Computed values

Q: What does PET-OMat-S (machine-learned potential) give for V6PtNi in Pm-3, cubic?
A: The lowest zone-center optical phonon frequency (negative if imaginary) is 130.0 cm⁻¹.

Q: What does DFT-HSE06 give for RbMgSbI6 in P312, trigonal (at 2 GPa) (remark: without LO-TO splitting)?
A: The highest optical phonon frequency at Γ is 230 cm⁻¹.

Task: estimate the DFT-PBEsol result for Zn3IrAu2 in P4/mmm, tetragonal.
Answer: atomic volume 14.7 Å³/atom

Task: estimate the DFT-PBEsol result for Ca3MgCu2 in P4/mmm (+0.5% biaxial strain in the (100) plane).
Answer: atomic volume 24.3 Å³/atom

Task: estimate the DFT-r2SCAN result for Sc2YAlO6 in R-3, rhombohedral (remark: without LO-TO splitting).
Answer: highest optical phonon frequency at Γ 664 cm⁻¹

Q: What does DFT (LDA) give for Ge2As2S5 in P-3m1, trigonal?
A: The modulus of rigidity (Hill average) is 38.04 GPa, the VRH Young's modulus is 92.00 GPa, the elastic stiffness constant C11 is 139.0 GPa, the elastic stiffness constant C12 is 38.20 GPa and the elastic stiffness constant C13 is 27.31 GPa.

Q: What does DFT-PBEsol give for In4Se5S in Pm, monoclinic?
A: The formation enthalpy is -0.51 eV atom⁻¹.

Q: What does DFT-PBEsol give for BaHCl in P4/nmm?
A: The orientationally averaged electronic relative permittivity εr,∞ is 3.806, the long-wavelength refractive index n∞ averaged over polarisation directions is 1.951 and the ne − no is -0.014.

Task: estimate the DFT-r2SCAN result for RbHS (rubidium bisulfide) in P21/m, monoclinic (+1.5% biaxial strain in the (010) plane, other dimensions held) (remark: without LO-TO splitting).
Answer: highest optical phonon frequency at Γ 2657 cm⁻¹

Task: estimate the DFT-PBEsol result for RbCsMgBr2Cl2 in I4mm, tetragonal.
Answer: hole conductivity effective mass (directional harmonic mean) 1.786 m₀, modulus of rigidity (Hill average) 8.89 GPa, VRH Young's modulus 23.11 GPa, elastic stiffness constant C11 39.42 GPa, elastic stiffness constant C12 14.09 GPa and elastic stiffness constant C13 9.09 GPa

Task: estimate the DFT-HSE06 result for PbSnS3 in C2/m, monoclinic (remark: without LO-TO splitting).
Answer: highest optical phonon frequency at Γ 355 cm⁻¹

Task: estimate the DFT-HSE06 result for Ni2CuAl in Fm-3m, cubic (remark: doubtful: it includes the strain energy of another functional's geometry).
Answer: relative total energy (P4/mmm phase taken as zero) 16.95 meV per atom

Task: estimate the DFT-HSE06 result for Sr3Li2Mg2P4 in P-3m1, trigonal.
Answer: bulk modulus K 52 GPa

Task: estimate the PET-OMat-S (machine-learned potential) result for In2GaP3 in P3m1 (-1.5% biaxial strain in the (0001) plane).
Answer: E_strained − E_unstrained 4.795 meV per atom and mean in-plane stress σ∥ (positive = tensile) -2.135 GPa

Q: What does DFT-PBEsol give for Sc4HfTiIn6 in I4/mmm, tetragonal (+1.5% biaxial strain in the (001) plane) (remark: without LO-TO splitting)?
A: The highest optical phonon frequency at Γ is 244 cm⁻¹.

Q: What does DFT-r2SCAN give for AgInAt4 in I-4, tetragonal (+1.6% biaxial strain in the (001) plane) (remark: without LO-TO splitting)?
A: The highest optical phonon frequency at Γ is 153 cm⁻¹.

Task: estimate the DFT-PBEsol result for fcc platinum.
Answer: atomic volume 15.0 Å³/atom
In the lab, it shows a volume of 15.09 Å³/atom (diffraction).

Task: estimate the B1WC result for RbBiTe2 in R-3m.
Answer: computed Eg (direct) 1.908 eV

Q: What does PBE0 give for HIrSSe in R3m?
A: The computed Eg (direct) is 3.390 eV.

Q: What does RPA@PBEsol give for AgNi2Ga in P4/mmm (remark: doubtful: it includes the strain energy of another functional's geometry)?
A: The formation enthalpy is -0.11 eV atom⁻¹.

Q: What does DFT (LDA) give for YRhCoP2 in I-4m2, tetragonal (remark: not the ground state)?
A: The formation enthalpy is -1.15 eV atom⁻¹.

Task: estimate the DFT-PBEsol result for MgPd5 in Cmmm, orthorhombic (at 3 GPa).
Answer: average DOS within approximately ±0.2 eV of the Fermi level 1.015 states/eV per atom

Task: estimate the DFT-HSE06 result for Ca2AgCuAs2 in P-6m2, hexagonal.
Answer: computed band gap 0.59 eV

Task: estimate the DFT-HSE06 result for HfTiPt2W2 in Imm2 (on the lattice of HfTiNi2W2).
Answer: computed band gap 0.00 eV